First-principles data

At the r2SCAN level, monoclinic WSb2O6 (P21/c) shows a theoretical least direct gap of 0.78 eV. Experimentally, WSb2O6 (P-1) has a band gap of 2.42 eV (nanostructure, UV-vis absorption edge of a suspension).
According to HSE06+D3, hexagonal AlB2N3 (P-62m) has a theoretical least direct gap of 4.00 eV, a density of 2.15 g/cm³ and an energy above competing phases of 395 meV/atom.
According to r2SCAN, trigonal NaBaPO4 (P3m1) has a theoretical least direct gap of 5.50 eV.
At the HSE06 level, wurtzite AlSb (P63mc) shows a theoretical least direct gap of 1.64 eV. As measured, AlSb (zincblende, F-43m) has a smallest direct gap of 2.22 eV.
At the HSE06 level, orthorhombic KAuO2 (potassium aurate) (Pmmm) shows a theoretical least direct gap of 3.41 eV.
At the HSE06 level, orthorhombic TlAlSiS4 (I222) shows a theoretical least direct gap of 4.45 eV, a density of 3.39 g/cm³ and an energy above competing phases of -33 meV/atom.
At the HSE06 level, zinc-blende BeS (F-43m) shows a theoretical least direct gap of 6.81 eV, a density of 2.38 g/cm³ and an energy above competing phases of -1197 meV/atom. In experiments on BeS (F-43m), the density is 2.36 g/cm³ (ZnS type).
At the HSE06+D3 level, triclinic NbSe2Cl2 (P-1) shows a theoretical least direct gap of 1.86 eV, a density of 4.76 g/cm³ and an energy above competing phases of -17 meV/atom.
At the HSE06 level, rhombohedral TlCuRh2Se4 (R3m) shows a theoretical least direct gap of 0.89 eV.
At the HSE06 level, cubic CdIr2Se4 (Fd-3m) shows a theoretical least direct gap of 1.77 eV.
At the HSE06 level, rhombohedral TlLuS2 (R3m) shows a theoretical least direct gap of 3.21 eV.
At the HSE06 level, chalcopyrite InGaP2 shows a theoretical least direct gap of 2.04 eV. As measured, Ga0.5In0.5P (alloy, F-43m) has a band gap of 1.92 eV (298 K, totally disordered alloy, near 1:1 Ga:In).
According to HSE06, rhombohedral Li2Ce4N4S3 (R-3m) has a theoretical least direct gap of 2.20 eV.
At the HSE06 level, Ca2Zr5N8 (C2/m) shows a theoretical least direct gap of 0.25 eV.
According to HSE06, Rb2AgRhCl6 (P-3m1) has a theoretical least direct gap of 2.86 eV.
According to HSE06, cubic Ca4Mg4Fe3H22 (P-43m) has a theoretical least direct gap of 3.82 eV.